{"formula": "GaAl2Cd3Sb3Te3", "sg": "Cm", "xc": "PBEsol", "remark": "doubtful", "average ε∞": 11.65, "zero-frequency electronic refractive index (directional average)": 3.413}
{"formula": "ordered Zr0.5Ti1.5OS", "sg": "P3m1", "xc": "HSE12s", "volume [Å3/atom]": 12.5}
{"formula": "PtTi2", "sg": "I4/mmm", "xc": "MACE-MPA-0 (machine-learned potential)", "Hill-averaged shear modulus GH [GPa]": 71.98, "Young's modulus (Voigt–Reuss–Hill average) [GPa]": 191.0, "elastic stiffness constant C11 [GPa]": 245.5, "elastic stiffness constant C12 [GPa]": 161.1, "elastic stiffness constant C13 [GPa]": 148.9, "elastic stiffness constant C33 [GPa]": 247.8}
{"formula": "MgCaBa", "sg": "P4/nmm", "xc": "PBEsol", "elastic stiffness constant C33 [GPa]": 23.42, "elastic stiffness constant C44 [GPa]": 14.27, "intraband plasma frequency ωp (isotropic average) [eV]": 2.980, "bare in-plane plasma frequency ωp,ab [eV]": 3.251, "c-axis Drude plasma frequency [eV]": 2.348, "(ρλ)_avg over directions [10⁻¹⁶ Ω m²]": 21.31}
{"formula": "NbSnS3Se", "sg": "P3m1", "xc": "HSE06", "density of states within about 0.2 eV of the Fermi energy [states/eV per atom]": 0.335}
{"formula": "InTi4MgN2", "sg": "P-6m2", "xc": "MS-B86bl", "volume [Å3/atom]": 14.6}
{"formula": "ordered Ba0.5Sr0.5Sn2As2", "sg": "P2/m", "case": "at the lattice parameters of BaSrGe4As4", "xc": "rVV10", "lowest zone-centre optic mode frequency (negative when imaginary) [cm⁻¹]": 63.73}
{"formula": "ZnGa2SeSTe2", "sg": "P1", "xc": "HSE06", "calculated minimum vertical band gap [eV]": 2.163}
{"formula": "AgCd3Ba2", "sg": "R-3m", "xc": "N12", "formation energy per atom [eV atom⁻¹]": -0.20}
{"formula": "TlLiCl2", "sg": "Cmcm", "xc": "SevenNet-l3i5 (machine-learned potential)", "B0 [GPa]": 22}
{"formula": "zinc-blende gallium antimonide", "sg": "F-43m", "xc": "LDA", "volume [Å3/atom]": 27.6}
{"formula": "Pd4Se", "sg": "P-42_1c", "case": "(001) biaxial strain, ε = -3%", "measured": "unstrained Pd4Se (P-421c): band gap = 0 eV (a metal, no gap)", "xc": "HSE06", "calculated bandgap [eV]": 0.00}
{"formula": "silver aluminum sulfide (AgAlS2)", "sg": "P3m1", "case": "[0001]–[11-20] shear strain: +2.25%", "xc": "PBEsol", "E(ε) − E(0) [meV/atom]": 0.679, "shear stress [GPa]": 0.543}
{"formula": "phosphonium bromide (PH4Br)", "sg": "P4/nmm", "case": "[100]–[001] shear strain: +4.5%", "xc": "LDA", "lowest zone-centre optic mode frequency (negative when imaginary) [cm⁻¹]": 58.67}
{"formula": "AgTaWMo", "sg": "Pmmm", "xc": "PET-MAD-S 1.6 (machine-learned potential)", "lowest zone-centre optic mode frequency (negative when imaginary) [cm⁻¹]": 97.11}
{"formula": "NbTa4VC6", "sg": "P-3m1", "xc": "PBEsol", "formation energy per atom [eV atom⁻¹]": -0.64}
{"formula": "marcasite-type osmium diantimonide", "measured": "band gap = 0.21 eV (powder, 298 K, diffuse reflectance)", "xc": "HSE06", "calculated bandgap [eV]": 0.83}
{"formula": "Ga3BP4", "sg": "Cm", "xc": "GAM", "volume [Å3/atom]": 18.3}
{"formula": "HgCd2Se3", "sg": "Cc", "case": "(001)-plane biaxial strain: +1.5%, cell clamped out of plane", "xc": "MACE-MPA-0 (machine-learned potential)", "remark": "without LO-TO splitting", "highest Γ-point phonon frequency [cm⁻¹]": 158}
{"formula": "In3AlP3Sb", "sg": "R3m", "xc": "HSE06", "calculated minimum vertical band gap [eV]": 0.155}
{"formula": "TiW2Nb3C3", "sg": "R3", "xc": "MACE-MPA-0 (machine-learned potential)", "elastic stiffness constant C44 [GPa]": 60.11, "ν (Hill average)": 0.345, "longitudinal sound speed in the polycrystalline material [km/s]": 5.821, "aggregate shear-wave velocity VS [km/s]": 2.832, "Debye temperature ΘD from the average sound velocity [K]": 400.1}
{"formula": "Mg3Hf2", "sg": "R-3m", "xc": "PBEsol", "B0 [GPa]": 60}
{"formula": "AlSc2N3", "sg": "Pmmn", "xc": "r2SCAN", "CBM effective mass [m₀]": 0.37}
{"formula": "RuAlCl6", "sg": "R-3m", "case": "-2% uniaxial strain along [0001]", "xc": "r2SCAN+rVV10", "remark": "not the ground state", "volume [Å3/atom]": 29.9}
{"formula": "BeZnSe2", "sg": "P-4m2", "case": "+2% uniaxial strain along [001], other dimensions held", "xc": "PBEsol", "E(ε) − E(0) [meV/atom]": 2.210, "longitudinal stress in uniaxial tension (+) or compression (−) [GPa]": 2.149}
{"formula": "SnY2CaO6", "sg": "R3", "xc": "SevenNet-0 (machine-learned potential)", "formation energy per atom [eV atom⁻¹]": -2.91}
{"formula": "AlAuS2", "sg": "R-3m", "xc": "PBEsol", "average ε∞": 8.133, "zero-frequency electronic refractive index (directional average)": 2.852, "optical anisotropy Δn (ne − no)": 0.366}
{"formula": "PdYGe2", "sg": "R-3m", "xc": "r2SCAN", "phonon-limited basal-plane resistivity at room temperature [micro-ohm cm]": 22.67, "phonon contribution to the c-axis resistivity at room temperature [micro-ohm cm]": 23.23, "λep": 0.353, "electron mean free path λ (300 K) [nm]": 9.262}
{"formula": "Ga7N2P4As", "sg": "R3m", "xc": "MACE-MPA-0 (machine-learned potential)", "Hill-averaged shear modulus GH [GPa]": 37.87, "Young's modulus (Voigt–Reuss–Hill average) [GPa]": 98.50, "elastic stiffness constant C11 [GPa]": 132.6, "elastic stiffness constant C12 [GPa]": 58.29, "elastic stiffness constant C13 [GPa]": 50.07, "elastic stiffness constant C33 [GPa]": 159.1}
{"formula": "RuHf2Ta2", "sg": "I4/mmm", "xc": "PBEsol", "remark": "doubtful", "ρ0λ along c [10⁻¹⁶ Ω m²]": 20.18}
{"formula": "SnTiSSe3", "sg": "P3m1", "xc": "r2SCAN+D3(BJ)", "D_calc [g/cc]": 5.161, "average nearest-neighbour interatomic distance [angstrom]": 2.587, "lattice constant a [angstrom]": 3.652, "cell length c [angstrom]": 12.13, "⟨dNN⟩ (Ti site, 6-fold coordination) [angstrom]": 2.573}
{"formula": "LaCo2SiGe", "sg": "I4mm", "xc": "PBEsol+DMFT", "largest lasting magnetic moment of any d shell in the paramagnetic regime [Bohr magnetons]": 0.225, "maximum short-time (τ = 0) d-shell moment [Bohr magnetons]": 1.416, "quasiparticle mass renormalization": 1.323}